First-principles data

When Gd3ScO6 (Cmc21) is calculated with r2SCAN meta-GGA, the phonon cutoff frequency is 685 cm⁻¹, the highest zone-centre LO frequency is 671 cm⁻¹, the centroid of the phonon DOS is 306 cm⁻¹, the Debye characteristic temperature from the first moment of the phonon spectrum is 587 K, the largest phonon band gap is 0 cm⁻¹ and the zero-point energy (ZPE) is 56.9 meV atom⁻¹.

We ran r2SCAN meta-GGA on KLi6BiO6 (R-3m) and found that its phonon cutoff frequency is 688 cm⁻¹, its highest zone-centre LO frequency is 680 cm⁻¹, its centroid of the phonon DOS is 384 cm⁻¹, its Debye characteristic temperature from the first moment of the phonon spectrum is 736 K, its largest phonon band gap is 20 cm⁻¹ and its zero-point energy (ZPE) is 71.3 meV atom⁻¹.

We ran r2SCAN+rVV10 on Sr3In2As4 (Pnnm) and found that its phonon cutoff frequency is 227 cm⁻¹, its highest zone-centre LO frequency is 227 cm⁻¹, its centroid of the phonon DOS is 127 cm⁻¹, its Debye characteristic temperature from the first moment of the phonon spectrum is 244 K, its largest phonon band gap is 0 cm⁻¹ and its zero-point energy (ZPE) is 23.6 meV atom⁻¹.

When Sc2(TeO3)3 (P63/m) is calculated with r2SCAN meta-GGA, the phonon cutoff frequency is 889 cm⁻¹, the centroid of the phonon DOS is 349 cm⁻¹, the Debye characteristic temperature from the first moment of the phonon spectrum is 669 K, the largest phonon band gap is 181 cm⁻¹, the zero-point energy (ZPE) is 64.8 meV atom⁻¹ and the cV(298 K) is 0.436 J g⁻¹ K⁻¹.

We ran r2SCAN meta-GGA on YMn8Fe4 (Cm) and found that its phonon cutoff frequency is 323 cm⁻¹, its centroid of the phonon DOS is 186 cm⁻¹, its Debye characteristic temperature from the first moment of the phonon spectrum is 356 K, its largest phonon band gap is 0 cm⁻¹, its zero-point energy (ZPE) is 34.5 meV atom⁻¹ and its cV(298 K) is 0.402 J g⁻¹ K⁻¹.

When antimony sulfide bromide (Pnma) is calculated with r2SCAN+rVV10, the phonon cutoff frequency is 333 cm⁻¹, the highest zone-centre LO frequency is 333 cm⁻¹, the centroid of the phonon DOS is 146 cm⁻¹, the Debye characteristic temperature from the first moment of the phonon spectrum is 280 K, the largest phonon band gap is 41 cm⁻¹ and the zero-point energy (ZPE) is 27.1 meV atom⁻¹.

We ran r2SCAN+rVV10 on La2Br5 (P21/m) and found that its phonon cutoff frequency is 192 cm⁻¹, its highest zone-centre LO frequency is 183 cm⁻¹, its centroid of the phonon DOS is 107 cm⁻¹, its Debye characteristic temperature from the first moment of the phonon spectrum is 206 K, its largest phonon band gap is 0 cm⁻¹ and its zero-point energy (ZPE) is 19.9 meV atom⁻¹.

When HfCoGa (P-62m) is calculated with r2SCAN meta-GGA, the phonon cutoff frequency is 261 cm⁻¹, the centroid of the phonon DOS is 165 cm⁻¹, the Debye characteristic temperature from the first moment of the phonon spectrum is 316 K, the largest phonon band gap is 0 cm⁻¹, the zero-point energy (ZPE) is 30.6 meV atom⁻¹ and the cV(298 K) is 0.230 J g⁻¹ K⁻¹.

We ran r2SCAN meta-GGA on lime (CaO) and found that its phonon cutoff frequency is 566 cm⁻¹, its highest zone-centre LO frequency is 566 cm⁻¹, its centroid of the phonon DOS is 295 cm⁻¹, its Debye characteristic temperature from the first moment of the phonon spectrum is 566 K, its largest phonon band gap is 0 cm⁻¹ and its zero-point energy (ZPE) is 54.8 meV atom⁻¹. As measured, it has a zone-centre LO phonon of 577 cm⁻¹ and a Debye temperature of 648 K (from elastic constants at 80-270 K).

We ran r2SCAN+U on La2ScVO6 (P21/c) and found that its phonon cutoff frequency is 689 cm⁻¹, its centroid of the phonon DOS is 317 cm⁻¹, its Debye characteristic temperature from the first moment of the phonon spectrum is 609 K, its largest phonon band gap is 80 cm⁻¹, its zero-point energy (ZPE) is 59.0 meV atom⁻¹ and its cV(298 K) is 0.428 J g⁻¹ K⁻¹.

We ran r2SCAN+rVV10 on AgNb2F12 (P-1) and found that its phonon cutoff frequency is 750 cm⁻¹, its highest zone-centre LO frequency is 750 cm⁻¹, its centroid of the phonon DOS is 287 cm⁻¹, its Debye characteristic temperature from the first moment of the phonon spectrum is 550 K, its largest phonon band gap is 39 cm⁻¹ and its zero-point energy (ZPE) is 53.4 meV atom⁻¹.

We ran r2SCAN+rVV10 on beta-selenious anhydride and found that its phonon cutoff frequency is 956 cm⁻¹, its highest zone-centre LO frequency is 956 cm⁻¹, its centroid of the phonon DOS is 363 cm⁻¹, its Debye characteristic temperature from the first moment of the phonon spectrum is 697 K, its largest phonon band gap is 139 cm⁻¹ and its zero-point energy (ZPE) is 67.6 meV atom⁻¹.

We ran r2SCAN meta-GGA on NaNb3O8 (Ibam) and found that its phonon cutoff frequency is 878 cm⁻¹, its centroid of the phonon DOS is 375 cm⁻¹, its Debye characteristic temperature from the first moment of the phonon spectrum is 720 K, its largest phonon band gap is 0 cm⁻¹, its zero-point energy (ZPE) is 69.8 meV atom⁻¹ and its cV(298 K) is 0.522 J g⁻¹ K⁻¹.

We ran r2SCAN meta-GGA on hexagonal barium aluminum oxide (P63) and found that its phonon cutoff frequency is 944 cm⁻¹, its highest zone-centre LO frequency is 944 cm⁻¹, its centroid of the phonon DOS is 414 cm⁻¹, its Debye characteristic temperature from the first moment of the phonon spectrum is 794 K, its largest phonon band gap is 76 cm⁻¹ and its zero-point energy (ZPE) is 77.0 meV atom⁻¹.

We ran r2SCAN+rVV10 on BiSbTe (Pnma) (remark: may be too low, without LO-TO splitting) and found that its phonon cutoff frequency is 173 cm⁻¹.

We ran r2SCAN meta-GGA on lanthanum oxyselenide (P63/mmc) and found that its phonon cutoff frequency is 519 cm⁻¹, its centroid of the phonon DOS is 215 cm⁻¹, its Debye characteristic temperature from the first moment of the phonon spectrum is 412 K, its largest phonon band gap is 0 cm⁻¹, its zero-point energy (ZPE) is 40.0 meV atom⁻¹ and its cV(298 K) is 0.288 J g⁻¹ K⁻¹.

We ran r2SCAN+rVV10 on rhenium trioxyfluoride (P2/c) and found that its phonon cutoff frequency is 1065 cm⁻¹, its highest zone-centre LO frequency is 1065 cm⁻¹, its centroid of the phonon DOS is 408 cm⁻¹, its Debye characteristic temperature from the first moment of the phonon spectrum is 783 K, its largest phonon band gap is 165 cm⁻¹ and its zero-point energy (ZPE) is 75.9 meV atom⁻¹.

We ran r2SCAN+rVV10 on InGeS3 (C2/m) and found that its phonon cutoff frequency is 425 cm⁻¹, its centroid of the phonon DOS is 207 cm⁻¹, its Debye characteristic temperature from the first moment of the phonon spectrum is 398 K, its largest phonon band gap is 21 cm⁻¹, its zero-point energy (ZPE) is 38.6 meV atom⁻¹ and its cV(298 K) is 0.397 J g⁻¹ K⁻¹.

When AgS2 (C2/m) is calculated with r2SCAN+rVV10, the phonon cutoff frequency is 545 cm⁻¹.

We ran r2SCAN meta-GGA on Lu2MnS4 (Fd-3m) and found that its phonon cutoff frequency is 345 cm⁻¹, its centroid of the phonon DOS is 190 cm⁻¹, its Debye characteristic temperature from the first moment of the phonon spectrum is 364 K, its largest phonon band gap is 12 cm⁻¹, its zero-point energy (ZPE) is 35.3 meV atom⁻¹ and its cV(298 K) is 0.302 J g⁻¹ K⁻¹.

When Li4TlF7 (F-43m) is calculated with r2SCAN meta-GGA, the phonon cutoff frequency is 617 cm⁻¹, the highest zone-centre LO frequency is 617 cm⁻¹, the centroid of the phonon DOS is 309 cm⁻¹, the Debye characteristic temperature from the first moment of the phonon spectrum is 593 K, the largest phonon band gap is 22 cm⁻¹ and the zero-point energy (ZPE) is 57.5 meV atom⁻¹.

When Cs2CeI2Br4 (I4/mmm) is calculated with r2SCAN+rVV10 (remark: has imaginary modes), the phonon cutoff frequency is 221 cm⁻¹ and the highest zone-centre LO frequency is 221 cm⁻¹.

We ran r2SCAN meta-GGA on Y3AlO6 (Cmc21) and found that its phonon cutoff frequency is 800 cm⁻¹, its highest zone-centre LO frequency is 800 cm⁻¹, its centroid of the phonon DOS is 366 cm⁻¹, its Debye characteristic temperature from the first moment of the phonon spectrum is 702 K, its largest phonon band gap is 42 cm⁻¹ and its zero-point energy (ZPE) is 68.0 meV atom⁻¹.

We ran r2SCAN+rVV10 on SnICl (Pnma) and found that its phonon cutoff frequency is 248 cm⁻¹, its highest zone-centre LO frequency is 248 cm⁻¹, its centroid of the phonon DOS is 100 cm⁻¹, its Debye characteristic temperature from the first moment of the phonon spectrum is 192 K, its largest phonon band gap is 36 cm⁻¹ and its zero-point energy (ZPE) is 18.6 meV atom⁻¹.

When SrCa3F8 (Pm-3m) is calculated with r2SCAN meta-GGA, the phonon cutoff frequency is 452 cm⁻¹, the highest zone-centre LO frequency is 452 cm⁻¹, the centroid of the phonon DOS is 246 cm⁻¹, the Debye characteristic temperature from the first moment of the phonon spectrum is 472 K, the largest phonon band gap is 0 cm⁻¹ and the zero-point energy (ZPE) is 45.7 meV atom⁻¹.

When Mg2Rh (I4/mmm) is calculated with r2SCAN meta-GGA, the phonon cutoff frequency is 336 cm⁻¹, the centroid of the phonon DOS is 210 cm⁻¹, the Debye characteristic temperature from the first moment of the phonon spectrum is 403 K, the largest phonon band gap is 18 cm⁻¹, the zero-point energy (ZPE) is 39.0 meV atom⁻¹ and the cV(298 K) is 0.449 J g⁻¹ K⁻¹.

We ran r2SCAN meta-GGA on Rb2LiAsO4 (Cmc21) and found that its phonon cutoff frequency is 875 cm⁻¹, its highest zone-centre LO frequency is 875 cm⁻¹, its centroid of the phonon DOS is 322 cm⁻¹, its Debye characteristic temperature from the first moment of the phonon spectrum is 618 K, its largest phonon band gap is 237 cm⁻¹ and its zero-point energy (ZPE) is 59.9 meV atom⁻¹.

We ran r2SCAN meta-GGA on Na2Li2B2O5 (Cmcm) and found that its phonon cutoff frequency is 1509 cm⁻¹, its highest zone-centre LO frequency is 1508 cm⁻¹, its centroid of the phonon DOS is 502 cm⁻¹, its Debye characteristic temperature from the first moment of the phonon spectrum is 962 K, its largest phonon band gap is 152 cm⁻¹ and its zero-point energy (ZPE) is 93.3 meV atom⁻¹.

When orthorhombic neodymium cobalt oxide is calculated with r2SCAN+U, the phonon cutoff frequency is 706 cm⁻¹, the centroid of the phonon DOS is 358 cm⁻¹, the Debye characteristic temperature from the first moment of the phonon spectrum is 686 K, the largest phonon band gap is 59 cm⁻¹, the zero-point energy (ZPE) is 66.5 meV atom⁻¹ and the cV(298 K) is 0.380 J g⁻¹ K⁻¹.

When Sr3GeTe4 (Pmn21) is calculated with r2SCAN+rVV10, the phonon cutoff frequency is 174 cm⁻¹, the highest zone-centre LO frequency is 174 cm⁻¹, the centroid of the phonon DOS is 97 cm⁻¹, the Debye characteristic temperature from the first moment of the phonon spectrum is 187 K, the largest phonon band gap is 0 cm⁻¹ and the zero-point energy (ZPE) is 18.1 meV atom⁻¹.

When Na2Ca3Si3O10 (C2/c) is calculated with r2SCAN meta-GGA, the phonon cutoff frequency is 1061 cm⁻¹, the highest zone-centre LO frequency is 1061 cm⁻¹, the centroid of the phonon DOS is 424 cm⁻¹, the Debye characteristic temperature from the first moment of the phonon spectrum is 813 K, the largest phonon band gap is 117 cm⁻¹ and the zero-point energy (ZPE) is 78.8 meV atom⁻¹.

When silver indium disulfide (R-3m) is calculated with r2SCAN meta-GGA, the phonon cutoff frequency is 295 cm⁻¹, the highest zone-centre LO frequency is 280 cm⁻¹, the centroid of the phonon DOS is 148 cm⁻¹, the Debye characteristic temperature from the first moment of the phonon spectrum is 283 K, the largest phonon band gap is 0 cm⁻¹ and the zero-point energy (ZPE) is 27.5 meV atom⁻¹. In experiments on AgInS2 (chalcopyrite, I-42d), the Debye temperature is 201 K.